Calculated properties

Within DFT-PBE, Hf2 O8 Si1 Sn1 (I4̄m2) is found to have a density of 7.183 g/cm³, a mean distance to the nearest neighbour of 1.852 Å, a lattice constant a of 6.747 Å, a lattice constant c of 6.417 Å, a mean distance from Si to its 4 nearest neighbours of 1.659 Å and a mean distance from Sn to its 4 nearest neighbours of 1.932 Å.
Within PBE+D3(BJ), an I_{Te} center (next to 3 Ga) in Ga1 In1 Se1 Te1 (P3m1) (substitution level 1/8) (remark: doubtful) is found to have a lattice constant c of 16.68 Å.
The (100) face of Ga1 Mn1 Ni2 (I4/mmm) (t_film = 5.6 Å) was studied in SevenNet-l3i5 (machine-learned potential), where its surface energy equals 1.56 J/m².
Within DFT-PBEsol, the (010) face of Bi1 Li2 Lu1 S4 (C2/m) (t_film = 9.6 Å) is found to have a surface energy of 0.82 J/m².
Within DFT-PBEsol, a V_{O}⁰ center in sinoite (Si₂N₂O) (30-atom supercell) is found to have a mean outward shift of the defect site's first shell of neighbours of -0.246 Å and a largest shift of a host atom of 0.259 Å.
Within DFT-PBE, Sn substituting for In (site 2 of 5) in In5PAs4 (Cm) (1 in 15) (remark: doubtful: it includes the strain energy of another functional's geometry) is found to have a substitution energy of 0.70 eV.
Within HSE06@PBE, the (010) face of ferroelectric orthorhombic HfO₂ (t_film = 5.0 Å) is found to have an electron affinity of 3.07 eV. In the lab, HfO2 (phase not stated) shows an electron affinity of 2.7 eV.
Co substituting for Li in InLiO (P4/mmm) (25% Co) was studied in DFT (LDA), where its net spin moment of the cell equals 1.008 μB and its largest spin moment on one atom equals 0.930 μB.
Within hybrid DFT (HSE06), the (0001) face of beta-Sn₃N₄ (P6₃/m) (t_film = 3.4 Å) is found to have a computed smallest direct gap of 2.438 eV. Experiment gives bulk Sn3N4 (Fd-3m) a band gap of 1.6 eV (powder, soft X-ray absorption and emission spectroscopy).
The (11-20) surface of ilmenite-type ZnTiO3 (R-3) (5.1 Å film) was studied in DFT-PBE, where its ionization energy equals 6.85 eV.
Within vdW-DF-cx, Al7 P3 Sb4 (C2) (remark: doubtful: it includes the strain energy of another functional's geometry) is found to have a formation energy of -0.31 eV per atom.
Within r2SCAN+rVV10, a 2D sheet of romarchite (SnO) (N = 4 layers) is found to have an ionization energy of 4.31 eV. When SnO (P4/nmm) is measured, the ionisation energy is 4.65 eV (film, p-type, measured in air, photoelectron spectroscopy in air).